DFT results

According to r2SCAN, PtPd9Au2 [P4/mmm] has a lattice constant a of 3.954 angstrom and a unit-cell edge length c of 11.78 angstrom.

According to r2SCAN, the Cd_Li defect in NaLi2LaP2 [P-3m1] (1 in every 18 substituted) has a lattice constant a of 4.322 angstrom, a unit-cell edge length c of 7.162 angstrom, an average of the 7 shortest interatomic distances from the doping site of 2.766 angstrom and a volumetric strain based on volume per atom of 0.574 %.

According to r2SCAN, IrCoCuAl [F-43m] has a lattice constant a of 5.864 angstrom, a mass per unit volume of 11.25 g cm⁻³, a mean NN distance of 2.539 angstrom and a separation of the closest pair of atoms of 2.539 angstrom.

At the r2SCAN level, the Pb_Ga defect in TiNbMoGa [P4mm] (1 in every 8 substituted) shows a lattice constant a of 3.291 angstrom, a unit-cell edge length c of 6.066 angstrom, an average of the 14 shortest interatomic distances from the doping site of 3.018 angstrom and a volumetric strain based on volume per atom of 1.743 %.

According to r2SCAN+D3(BJ), Zr2NbSe6 [C2/m] has a lattice constant a of 16.53 angstrom, a b-axis lattice constant of 3.675 angstrom, a unit-cell edge length c of 7.639 angstrom, a mass per unit volume of 5.580 g cm⁻³, a mean NN distance of 2.640 angstrom and an angle between the a and c axes of the conventional cell of 106.0 deg.

According to r2SCAN, Cr substituting for Ni in L10 NiPt [P4/mmm] (1 in 16) has a lattice constant a of 2.709 angstrom, a unit-cell edge length c of 3.595 angstrom, an average of the 12 shortest interatomic distances from the doping site of 2.664 angstrom and a volumetric strain based on volume per atom of 0.541 %.

At the r2SCAN level, Ba2Pd6AlB [C2/m] shows a lattice constant a of 10.46 angstrom, a b-axis lattice constant of 6.037 angstrom and a unit-cell edge length c of 7.117 angstrom.

At the r2SCAN level, Pb3SnSSe3 [Amm2] shows a lattice constant a of 4.297 angstrom, a b-axis lattice constant of 12.18 angstrom and a unit-cell edge length c of 8.738 angstrom.

At the r2SCAN level, the In_Hf defect in BaHfN2 [P4/nmm] (1 in every 8 substituted) shows a lattice constant a of 4.137 angstrom, a unit-cell edge length c of 8.404 angstrom, an average of the 5 shortest interatomic distances from the doping site of 2.266 angstrom and a volumetric strain based on volume per atom of 0.389 %.

At the PBEsol level, Ba3LaFe2O9 [P-3m1] shows a lattice constant a of 5.674 angstrom and a unit-cell edge length c of 7.223 angstrom.

According to r2SCAN, Mg2AuAg [P4/mmm] has a lattice constant a of 4.626 angstrom and a unit-cell edge length c of 3.308 angstrom.

At the HSE06 level, the Sb_Sn defect in SrSnS3 [R-3] (1 in every 6 substituted) shows a lattice constant a of 6.811 angstrom, a unit-cell edge length c of 19.43 angstrom, an average of the 6 shortest interatomic distances from the doping site of 2.625 angstrom and a volumetric strain based on volume per atom of 0.664 %.

According to HSE06, ScGaO3 [R3] has a lattice constant a of 5.144 angstrom and a unit-cell edge length c of 14.75 angstrom.

At the r2SCAN level, Ta4Mo3 [R-3m] shows a lattice constant a of 4.560 angstrom and a unit-cell edge length c of 19.70 angstrom.

At the HSE06 level, trirutile zinc tantalate shows a lattice constant a of 4.748 angstrom, a unit-cell edge length c of 9.197 angstrom, a mass per unit volume of 8.383 g cm⁻³, a mean NN distance of 1.991 angstrom and a separation of the closest pair of atoms of 1.972 angstrom.

According to r2SCAN, the Se_Nb defect in rhombohedral potassium metaniobate [R3m] (1 in every 9 substituted) has a lattice constant a of 5.695 angstrom, a unit-cell edge length c of 7.023 angstrom, an average of the 6 shortest interatomic distances from the doping site of 2.048 angstrom and a volumetric strain based on volume per atom of 1.091 %.

At the PBEsol level, the Er_La defect in rhombohedral perovskite LaCuO3 (1 in every 8 substituted) shows a lattice constant a of 5.470 angstrom, a unit-cell edge length c of 12.95 angstrom, an average of the 9 shortest interatomic distances from the doping site of 2.526 angstrom and a volumetric strain based on volume per atom of -0.793 %.

According to PBEsol, a (110)-oriented slab of WIr (~8 Å thick ({100} of the parent cubic lattice)) has a lattice constant a of 3.885 angstrom, a b-axis lattice constant of 3.901 angstrom, a mean NN distance of 2.645 angstrom and a thickness between the outermost atoms of 5.656 angstrom.

At the r2SCAN level, Pd2Ag7 [P-62m] shows a lattice constant a of 7.868 angstrom and a unit-cell edge length c of 2.831 angstrom.

At the HSE06 level, the Rh_Zr defect in cubic barium zirconium oxide [Pm-3m] (1 in every 7 substituted) shows a lattice constant a of 4.162 angstrom, an average of the 6 shortest interatomic distances from the doping site of 2.016 angstrom and a volumetric strain based on volume per atom of -2.235 %.

At the HSE06 level, Ba2HgAs2 [Cmc21] shows a lattice constant a of 4.605 angstrom, a b-axis lattice constant of 17.48 angstrom, a unit-cell edge length c of 8.112 angstrom, a mass per unit volume of 6.360 g cm⁻³, a mean NN distance of 2.964 angstrom and an average nearest-neighbor distance around As (CN = 2) of 2.853 angstrom.

According to r2SCAN, chalcopyrite magnesium silicon arsenide [I-42d] has a lattice constant a of 5.916 angstrom and a unit-cell edge length c of 10.69 angstrom. In the lab, it shows a = 5.908, c = 10.6 Å.

According to r2SCAN, YZn2Ga [P63/mmc] has a lattice constant a of 4.298 angstrom, a unit-cell edge length c of 9.249 angstrom, a mass per unit volume of 6.496 g cm⁻³, a mean NN distance of 2.682 angstrom and a separation of the closest pair of atoms of 2.608 angstrom.

At the r2SCAN level, MgCd2Zn3Se6 [Cm] shows a lattice constant a of 15.44 angstrom, a b-axis lattice constant of 4.130 angstrom, a unit-cell edge length c of 9.859 angstrom and an angle between the a and c axes of the conventional cell of 105.4 deg.

According to r2SCAN, As substituting for P (site 4 of 4) in In2GaP3 [Pmm2] (1 in 12) has a lattice constant a of 4.070 angstrom, a b-axis lattice constant of 12.24 angstrom, a unit-cell edge length c of 5.776 angstrom, an average of the 4 shortest interatomic distances from the doping site of 2.594 angstrom and a volumetric strain based on volume per atom of 0.860 %.

According to r2SCAN, the Co_Pd defect in PdAg5 [Cmmm] (1 in every 6 substituted) has a lattice constant a of 4.100 angstrom, a b-axis lattice constant of 11.98 angstrom, a unit-cell edge length c of 4.096 angstrom, an average of the 12 shortest interatomic distances from the doping site of 2.847 angstrom and a volumetric strain based on volume per atom of -0.271 %.

At the r2SCAN level, Sc4AgAl3 [Pmmm] shows a lattice constant a of 3.398 angstrom, a b-axis lattice constant of 4.788 angstrom and a unit-cell edge length c of 9.597 angstrom.

At the r2SCAN level, the Ca_Y defect in CsYZnTe3 [Cmcm] (1 in every 6 substituted) shows a lattice constant a of 4.372 angstrom, a b-axis lattice constant of 17.21 angstrom, a unit-cell edge length c of 11.78 angstrom, an average of the 6 shortest interatomic distances from the doping site of 3.154 angstrom and a volumetric strain based on volume per atom of -0.060 %.

According to PBEsol, cinnabar cadmium(II) telluride [P3_121] has a lattice constant a of 4.524 angstrom and a unit-cell edge length c of 10.26 angstrom.

According to r2SCAN, KAu2PSe4 [I222] has a lattice constant a of 6.442 angstrom, a b-axis lattice constant of 8.277 angstrom, a unit-cell edge length c of 8.548 angstrom, a mass per unit volume of 5.683 g cm⁻³, a mean NN distance of 2.447 angstrom and an average nearest-neighbor distance around P (CN = 4) of 2.242 angstrom.

At the r2SCAN level, the Cl_F defect in silver(III) fluoride [Im-3] (1 in every 24 substituted) shows a lattice constant a of 8.109 angstrom, an average of the 2 shortest interatomic distances from the doping site of 2.320 angstrom and a volumetric strain based on volume per atom of -0.495 %.

According to r2SCAN, Bi substituting for Pb (site 2 of 3) in PbCdS2 [Cm] (8.33% Bi) has a lattice constant a of 21.01 angstrom, a b-axis lattice constant of 4.027 angstrom, a unit-cell edge length c of 7.023 angstrom, an average of the 6 shortest interatomic distances from the doping site of 2.826 angstrom and a volumetric strain based on volume per atom of 0.094 %.